1. TiCu2Al3 (P4/mmm): GGA-PBEsol (remark: without LO-TO splitting) ω<sub>max</sub>(Γ) 316 cm-1
2. BP (P-6m2, hexagonal), -3% uniaxial strain along [1-100]: r²SCAN+rVV10 (remark: without LO-TO splitting) ω<sub>max</sub>(Γ) 1036 cm-1 [expt.: unstrained BP (zinc blende, F-43m): highest zone-centre phonon 794 cm⁻¹ (300 K, Raman scattering)]
3. ordered CsLaZn<sub>0.5</sub>Cd<sub>0.5</sub>Se<sub>3</sub> (Amm2, orthorhombic), on the lattice of Cs2La2ZnCdTe6: GGA-PBEsol (remark: without LO-TO splitting) ω<sub>max</sub>(Γ) 217 cm-1
4. CsIO<sub>6</sub>Pt (P312, trigonal): MACE-MPA-0 (machine-learned potential) (remark: without LO-TO splitting) ω<sub>max</sub>(Γ) 591 cm-1
5. Ca<sub>3</sub>O<sub>5</sub>Si (P-43m, cubic): GGA-PBEsol (remark: without LO-TO splitting) ω<sub>max</sub>(Γ) 910 cm-1
6. Mo<sub>2</sub>V<sub>3</sub> (R-3m, rhombohedral), -2.25% uniaxial strain along [0001]: GGA-PBEsol (remark: without LO-TO splitting) ω<sub>max</sub>(Γ) 278 cm-1
7. AgBaIrH6 (F-43m): r²SCAN (remark: without LO-TO splitting) ω<sub>max</sub>(Γ) 2040 cm-1
8. Mg<sub>2</sub>Pd<sub>2</sub>Sc (C2/m, monoclinic), +1.6% uniaxial strain along [001]: PET-OMAD-S (machine-learned potential) (remark: without LO-TO splitting) ω<sub>max</sub>(Γ) 288 cm-1
9. ordered In<sub>0.5</sub>Ga<sub>0.5</sub>Y<sub>2</sub>N<sub>3</sub> (Cm, monoclinic): GGA-PBEsol (remark: without LO-TO splitting) ω<sub>max</sub>(Γ) 635 cm-1
10. K2NiF4-type Ca<sub>2</sub>O<sub>4</sub>Si, -1% biaxial strain in the (100) plane: PBE0 (remark: without LO-TO splitting) ω<sub>max</sub>(Γ) 779 cm-1
11. Al<sub>4</sub>N<sub>3</sub>P (Pm, monoclinic): GGA-PBEsol (remark: without LO-TO splitting) ω<sub>max</sub>(Γ) 718 cm-1
12. Hf<sub>4</sub>PdPt (P4/mmm, tetragonal), -2.4% uniaxial strain along [001]: PET-OMAD-S (machine-learned potential) (remark: without LO-TO splitting) ω<sub>max</sub>(Γ) 170 cm-1
13. AgEuFS (P4/nmm, tetragonal): GGA-PBEsol (remark: without LO-TO splitting) ω<sub>max</sub>(Γ) 294 cm-1
14. ordered Sc<sub>0.2</sub>Ga<sub>0.4</sub>Al<sub>0.4</sub>N (R3m, rhombohedral), +1% biaxial strain in the (0001) plane: HSE (remark: without LO-TO splitting) ω<sub>max</sub>(Γ) 809 cm-1
15. H (P6<sub>3</sub>/mmc, hexagonal): sX-LDA (remark: without LO-TO splitting) ω<sub>max</sub>(Γ) 4451 cm-1
16. ordered K<sub>0.5</sub>Na<sub>0.5</sub>MgP (P4mm, tetragonal): GGA-PBEsol (remark: without LO-TO splitting) ω<sub>max</sub>(Γ) 348 cm-1